4H-CdI₂, I-site Te (site 1 of 2), 1 out of 16 by r²SCAN+D4 => largest spin moment on one atom 0.343 μB
tetragonal HfTiTa₂O₈ (space group I4/mmm) by r²SCAN => largest spin moment on one atom 1.061 μB
Bi2FeAlO6 (space group R3) by r²SCAN (remark: not the ground state) => largest spin moment on one atom 4.101 μB
rhombohedral MgNiO₂ (space group R3̄m) by r²SCAN => largest spin moment on one atom 1.648 μB
zinc-blende CdSe, Cd-site Cu, 1 out of 16 by RPBE => largest spin moment on one atom 0.247 μB
B2NP (space group R3m), neutral P vacancy, 28-atom cell by r²SCAN (remark: doubtful) => largest spin moment on one atom 0.390 μB
thortveitite-type Mn₂P₂O₇ by PBE0 (remark: not the ground state) => largest spin moment on one atom 4.232 μB
monoclinic CdNiCl₄ (space group C2/m) by rVV10 => largest spin moment on one atom 1.471 μB
monoclinic Na₆Mn₂C₂AsPO₁₄ (space group Pm) by HSE => largest spin moment on one atom 4.596 μB
CdCl2-type CoCl₂ (space group R3̄m), 2D sheet, 4L by rev-vdW-DF2 => largest spin moment on one atom 2.482 μB
triclinic CuSe₂O₅ (space group P1̄) by PBEsol+U => largest spin moment on one atom 0.604 μB [experiment: CuSe2O5 (C2/c): ordered moment 0.52 μB (for Cu, at 6 K, by neutron diffraction, on a single crystal)]
orthorhombic H₂CrO₂ (space group Cmc2₁), 2D sheet, layer number N = 1 by rVV10 (remark: not the ground state) => largest spin moment on one atom 2.930 μB
Ba₂CuO₃, film, in (001) orientation,, ~13 Å thick, indexed on the ordered crystal's axes, outermost Ba replaced by Sr by GGA-PBEsol => largest spin moment on one atom 0.058 μB
orthorhombic Na₂MnCl₄ (space group Pbam) by HSE => largest spin moment on one atom 4.489 μB
corundum V₂O₃ by GGA-PBEsol => largest spin moment on one atom 0.806 μB [experiment: ordered moment 1.2 μB (for V)]
monoclinic Ti₃VO₈ (space group Cm) by GGA-PBE => largest spin moment on one atom 0.901 μB
orthorhombic V₂O₅ (space group Pnma), neutral vacant vanadium site (5-fold site), 28-atom simulation cell by GGA-PBE (remark: doubtful) => largest spin moment on one atom 0.921 μB
perovskite KMgF3 (space group Pm-3m), Bi substituting for Mg, 12.5% Bi by GGA-PBEsol (remark: doubtful) => largest spin moment on one atom 0.121 μB
ZnFe2HfO6 (space group R3) by r²SCAN+rVV10 => largest spin moment on one atom 3.796 μB
MnS (space group Fm-3m), (110) surface, 8.5 Å film by DFT-LDA => largest spin moment on one atom 3.458 μB
rutile VO2 (space group P42/mnm) by HSE => largest spin moment on one atom 0.827 μB
trigonal MoWS₄ (space group P3̄m1), W-site Sb, 1 out of 8 by optB88-vdW => largest spin moment on one atom 0.174 μB
NaCl-type ErP by GGA-PBE => largest spin moment on one atom 2.706 μB [experiment: ordered moment 5.7 μB (for Er)]
tetragonal Ba₂TiRuO₆ (space group P4/mmm), Ti-site Bi, 1 out of 4 by GGA-PBE (remark: doubtful) => largest spin moment on one atom 1.185 μB